Crystal, Symmetry, Case, Method, Remark, Result, expt.
orthorhombic Sr₃SiO, Imma, -, PBEsol, -, Hill-averaged shear modulus G_H 23.35 GPa; isotropic Young's modulus in the Voigt–Reuss–Hill (VRH) scheme 60.80 GPa; Voigt-Reuss-Hill Poisson ratio ν_VRH 0.302; longitudinal wave velocity of the polycrystalline aggregate 4.491 km s⁻¹; transverse elastic wave velocity in the polycrystal 2.391 km s⁻¹; Debye temperature Θ_D from the average sound velocity 272.1 K, -
monoclinic RuLiO₃, P2₁/m, -, optPBE-vdW, -, cell volume per atom 11.8 A^3/atom, -
orthorhombic BAl₄As₄Sb, Imm2, -, evGW0@r2SCAN, -, calculated band gap 1.34 eV, -
trigonal Mg₄HgCdS₆, P3m1, -, MGGAC, -, calculated band gap 2.14 eV, -
SrO, P63/mmc, -, PBEsol, -, maximum phonon frequency at Γ (simulation cell) 470.2 cm⁻¹, -
tetragonal Ag₃LiY₂Ba₂, I4mm, -1.5% [001] uniaxial strain, r2SCAN, without LO-TO splitting, highest phonon wavenumber at q = 0 (without LO–TO splitting) 296 cm⁻¹, -
monoclinic BaO₄, P2/m, -, LDA, without LO-TO splitting, highest phonon wavenumber at q = 0 (without LO–TO splitting) 1217 cm⁻¹, -
LaPt, P63/mmc, -, MACE-MPA-0 (machine-learned potential), -, cell volume per atom 27.2 A^3/atom, -
tetragonal Ga₃La₂Sr, P4/mmm, -, PBEsol, -, lattice constant a 3.756 angstrom; lattice parameter c 11.23 angstrom; density 6.021 g/cm³; mean NN distance 3.215 angstrom, -
monoclinic Hf₄S₅Te₃, Pm, "uniaxial ε_[100] = +1.6%, ε_⊥ = 0", r2SCAN+D3(BJ), -, mean NN distance 2.625 angstrom; min. Te–1NN distance 2.882 angstrom; longest Te–neighbour distance in the first coordination sphere 2.909 angstrom, -
monoclinic MoZnSe₄, P2/c, -, OFR2, -, ΔE_f -0.28 eV/atom, -
orthorhombic GeSiC, Imm2, -1.5% [100] uniaxial strain, HSE12, doubtful, calculated E_g^dir 0.428 eV, -
LaRh2B2N, I4/mmm, -, PBEsol, -, cell volume per atom 12.3 A^3/atom, -
rhombohedral TlLi₂SbBr₆, R-3, -, LDA, -, conduction-band effective mass 0.54 mₑ, -
orthorhombic Hg₃CdS₃Te, Pmn2₁, -, Stillinger-Weber (force field), -, min. optical phonon freq. at Γ (imag. as negative) 49.23 cm⁻¹, -
Ba2AuCu2, R-3m, -, PET-MAD-S 1.6 (machine-learned potential), -, Hill-averaged shear modulus G_H 6.95 GPa; isotropic Young's modulus in the Voigt–Reuss–Hill (VRH) scheme 18.84 GPa; elastic tensor component C11 59.59 GPa; elastic tensor component C12 44.28 GPa; elastic tensor component C13 0.48 GPa; elastic tensor component C33 25.49 GPa, -
orthorhombic Zn₃CdMgSe₅, Imm2, -, PBEsol, -, calculated E_g^dir 1.188 eV, -
InBiOTe, Cmme, at 1.5 GPa, MACE-MPA-0 (machine-learned potential), -, min. optical phonon freq. at Γ (imag. as negative) -68.39 cm⁻¹, -
IrRu7, Fm-3m, on the lattice of IrPt7, r2SCAN, -, density of states within about 0.2 eV of the Fermi energy 1.130 states/eV per atom, -
orthorhombic Ru₃Mn₃NbTa₂Ti₃, Cmm2, -, PET-OMat-S (machine-learned potential), -, transverse elastic wave velocity in the polycrystal 3.102 km s⁻¹; Debye temperature Θ_D from the average sound velocity 422.2 K, -
AlSnCu, Ima2, -, PBEsol, -, calculated band gap 0.00 eV, -
GeSi3, P2/m, -1.5% biaxial strain in the (010) plane, Tersoff (force field), without LO-TO splitting, highest phonon wavenumber at q = 0 (without LO–TO splitting) 548 cm⁻¹, "Si0.75Ge0.25 (diamond-type random alloy, Fd-3m): highest zone-centre phonon = 502 cm⁻¹ (film, 300 K, Raman scattering)"
tetragonal Hg₃Ti₂Hf, P4/mmm, -, PET-OMat-S (machine-learned potential), -, cell volume per atom 19.7 A^3/atom, -
rhombohedral Ga₅PAsSb₃, R3m, -, SevenNet-0 (machine-learned potential), -, cell volume per atom 26.7 A^3/atom, -